DFT results

Calculations on AuAgCu2In2 in P3m1 with DFT (r2SCAN) yield a formation energy of 0.01 eV/atom.
With DFT (LDA), we obtain for W4IrRhAl6 in P-3m1, no. 164 a density of states within about 0.4 eV of the Fermi level of 0.426 states/eV per atom.
With SevenNet-0+D3(BJ) (machine-learned potential), we obtain for Mg2Hg3Zn2Te7 in R3m, no. 160 (-1.5% biaxial strain in the (10-10) plane) a volume of 32.0 Å³/atom.
With DFT (r2SCAN), we obtain for Heusler Co2FeGe in Fm-3m, no. 225 an elastic constant C12 of 166.7 GPa, an elastic constant C44 of 136.6 GPa, a largest spin moment on one atom of 3.143 μB, a Poisson's ratio (Hill average) of 0.291, a longitudinal speed of sound in a polycrystal of 6.274 km/s and a transverse speed of sound in a polycrystal of 3.404 km/s.
With DFT (PBEsol), we obtain for KSmSe2 in R-3m, no. 166 (on the lattice of KSmTe2) a mean distance to the nearest neighbour of 3.183 Å and a mean distance from the Se site to its 6 nearest neighbours of 3.335 Å.
Calculations on CuTa2Sb3 in P-4m2 with SOGGA yield a lowest optical phonon at the zone centre (negative if imaginary) of 86.99 cm⁻¹.
Calculations on ScGaCl6 in C2, no. 5 with TM yield a median energy of the optical transitions of 8.555 eV.
Calculations on LuCuP2Se6 in P-31c, no. 163 with HSE06+D3(BJ) yield a calculated band gap of 1.88 eV.
With DFT (PBEsol), we obtain for CsPrS2 in R-3m (remark: doubtful) a density of states within about 0.2 eV of the Fermi level of 1.615 states/eV per atom.
With DFT (r2SCAN), we obtain for Mg5ZrTa3 in C2/m, no. 12 (C2/m order with 50% unlike pairs) a formation energy of 0.14 eV/atom.
Calculations on CaGe2P2 in R-3m, no. 166 (+0.8% biaxial strain in the (0001) plane) with DFT (LDA) yield a density of states within about 0.2 eV of the Fermi level of 0.089 states/eV per atom.
Calculations on K2TeBr4I2 in C2/m, no. 12 (-3% biaxial strain in the (010) plane, other dimensions held) with hybrid DFT (HSE06) yield a mean distance to the nearest neighbour of 2.906 Å, a shortest distance from Te to its first shell of neighbours of 2.701 Å and a longest distance from Te to its first shell of neighbours of 2.918 Å.
Calculations on MgCdZn4Te6 in P3m1, no. 156 with hybrid DFT (HSE06) yield a calculated smallest direct gap of 1.859 eV.
With hybrid DFT (HSE06), we obtain for UCu2Si2 in P4/nmm, no. 129 a density of states within about 0.2 eV of the Fermi level of 0.236 states/eV per atom, a spin polarisation near the Fermi level of 24.65 % and a largest spin moment on one atom of 2.013 μB. As measured, UCu2Si2 (I4/mmm) has an ordered moment of 2 μB (for U, neutron powder diffraction).
With rev-vdW-DF2, we obtain for TiAg in P4/mmm, no. 123 a density of states within about 0.2 eV of the Fermi level of 1.228 states/eV per atom, a mean Fermi velocity of 3.841 10⁵ m/s, a shear modulus (Hill average) of 37.03 GPa, a Young's modulus (Hill average) of 100.7 GPa, an elastic constant C11 of 150.3 GPa and an elastic constant C12 of 105.8 GPa.
Calculations on NpSn3 in P4/mmm (+1.5% biaxial strain in the (100) plane, other dimensions held) with MACE-MPA-0 (machine-learned potential) yield an energy relative to the unstrained cell of 5.922 meV/atom and a mean in-plane stress, positive in tension of 2.390 GPa.